When Ba3B6Ge2O16 [P-1] is calculated with GGA-PBE (remark: doubtful: it includes the strain energy of another functional's geometry), the ΔHf is -2.5 eV/atom. We ran PW91 on Ni3Al4 [R-3m] and found that its ΔHf is -0.2 eV/atom. We ran PBEsol+D3(BJ) on SeS3 [Im-3m] and found that its ΔHf is 0.1 eV/atom. We ran MACE-MPA-0 (machine-learned potential) on silver perrhenate (AgReO4) [I4_1/a] and found that its ΔHf is -1.4 eV/atom. Experiment gives AgReO4 (I41/a) a formation enthalpy of -176 kcal/mol (298 K). When ordered Hf0.5Zr0.5Se2 [C2/m] is calculated with PET-MAD-S 1.6+D3(BJ) (machine-learned potential), the ΔHf is -1.6 eV/atom. We ran r²SCAN on Ti3N2 [R-3c] and found that its ΔHf is -1.6 eV/atom. When SiAs2O7 [P2_1/c] is calculated with GGA-PBEsol, the ΔHf is -1.6 eV/atom. We ran GGA-PBEsol on Ta2AsP [Imm2] (remark: doubtful: it includes the strain energy of another functional's geometry) and found that its ΔHf is -0.8 eV/atom. When Cu2BaAs2 [I4/mmm] is calculated with MS2 (remark: doubtful: it includes the strain energy of another functional's geometry), the ΔHf is -0.5 eV/atom. When NiPdCoMn [Pmm2] is calculated with SevenNet-0 (machine-learned potential), the ΔHf is 0.0 eV/atom. When HgSb4 [P21/c] is calculated with SCAN (remark: doubtful: it includes the strain energy of another functional's geometry), the ΔHf is 0.1 eV/atom. When SrPbO3 [Imma] is calculated with r²SCAN, the ΔHf is -1.9 eV/atom. Experimentally, SrPbO3 (Pnma) has a formation enthalpy of -949.4 kJ/mol, or -1.968 eV/atom (powder, 298.15 K, isoperibol solution calorimetry in 6M HCl). When cubic cesium lead chloride is calculated with PET-OMAD-S (machine-learned potential), the ΔHf is -1.5 eV/atom. We ran WC on ordered Ta0.75Nb0.25P [C2] (remark: doubtful: it includes the strain energy of another functional's geometry) and found that its ΔHf is -1.0 eV/atom. When ordered Zn0.25Cd0.75O [Pm-3m] is calculated with MACE-MPA-0 (machine-learned potential), the ΔHf is -1.2 eV/atom. When germanium telluride (GeTe) [Pnma] is calculated with GGA-PBE, the ΔHf is -0.1 eV/atom. Experimentally, GeTe (R3m) has a formation enthalpy of -49.6 kJ/mol (at 298 K).